Simulation summary

MACE-MPA-0 (machine-learned potential) run on rhombohedral KNbO3 in R3m finished: B0 = 95 GPa; vs observed: KNbO3 (Amm2): bulk modulus = 142 GPa (high-pressure X-ray diffraction)
PET-MAD-S 1.6 (machine-learned potential) run on Ti₃Nb₂Al₃ in P6₃/mcm, #193 finished: B0 = 116 GPa
Stillinger-Weber (force field) run on CdHgZnS₃ in P3m1, #156 finished: B0 = 77 GPa
PET-OMAD-S (machine-learned potential) run on Ta2NbC3 in I4/mmm finished: B0 = 298 GPa
GGA-PBE run on Ge₃Si in P4̄m2, #115 finished: B0 = 66 GPa
PET-MAD-S 1.6 (machine-learned potential) run on InGaN₂ in P3m1, #156 finished: B0 = 159 GPa
PET-OMAD-S (machine-learned potential) run on Ti₂CdSi in I4/mmm, #139 finished: B0 = 121 GPa
GGA-PBEsol run on GeHf₅N₈ in Pm, #6 finished: B0 = 132 GPa
PET-OMat-S+D3(BJ) (machine-learned potential) run on Cd2PI in R3m finished: B0 = 29 GPa
DFT-LDA run on HfMoSi₂ in Pmm2, #25 finished: B0 = 175 GPa
GGA-PBEsol run on AlGa₂Sb₃ in Imm2, #44, at 8 GPa finished: B0 = 87 GPa
GGA-PBE run on TaTiSi2 in Pmmm finished: B0 = 154 GPa
GGA-PBEsol run on wurtzite GaP in P63mc finished: B0 = 85 GPa; vs observed: GaP (zinc blende, F-43m): bulk modulus = 87.5 GPa (single crystal, single-crystal XRD in diamond anvil cell)
GFN1-xTB (tight binding) run on WMoS2Se2 in Pm finished: B0 = 54 GPa
BLYP run on L10 NiPt finished: B0 = 206 GPa
RPBE run on V₄CN₃ in Pm3̄m, #221 finished: B0 = 299 GPa
GGA-PBEsol run on In₃GaAl₂N₆ in P3m1, #156 finished: B0 = 159 GPa
WC run on Sb in Pm-3m, at 0.5 GPa finished: B0 = 67 GPa; vs observed: Sb (trigonal, R-3m) at ambient pressure: bulk modulus = 40.4 GPa (single crystal, 295 K, Reuss value from single-crystal elastic constants)
PET-OMat-S (machine-learned potential) run on TaMoCo2 in Cmmm finished: B0 = 227 GPa
PET-OMat-S (machine-learned potential) run on Ce2GaSb4As in I4mm finished: B0 = 61 GPa
r²SCAN run on β-NiMn finished: B0 = 149 GPa
GGA-PBEsol run on VCoSi in F-43m finished: B0 = 209 GPa
optB88-vdW run on L12 NbRu₃, at 7.5 GPa finished: B0 = 302 GPa
SevenNet-0 (machine-learned potential) run on IrPt2PdSi4 in Pm finished: B0 = 140 GPa
GGA-PBEsol run on Co (cobalt) in Fm3̄m, #225 finished: B0 = 250 GPa; vs observed: bulk modulus = 187 GPa (fcc)
PBE+SOC run on zincblende magnesium sulfide finished: B0 = 53 GPa; vs observed: MgS (Fm-3m): bulk modulus = 78.9 GPa (powder, high-pressure equation of state)
PET-OMat-S (machine-learned potential) run on Y₄MnFe₃Si₄ in P4̄m2, #115 finished: B0 = 83 GPa
MACE-MPA-0 (machine-learned potential) run on MgSnN₂ (magnesium tin nitride) in R3m, #160 finished: B0 = 129 GPa
MACE-MPA-0 (machine-learned potential) run on TaMo2CrN4 in P3m1 finished: B0 = 357 GPa
SevenNet-0+D3(BJ) (machine-learned potential) run on HfZrCl₈ in P2, #3 finished: B0 = 11 GPa
PET-OMat-S (machine-learned potential) run on TiMoGe in P-62m finished: B0 = 169 GPa
DFT-LDA run on 2H-silicon carbide, started as wurtzite finished: B0 = 228 GPa; vs observed: SiC (phase not stated): bulk modulus = 234 GPa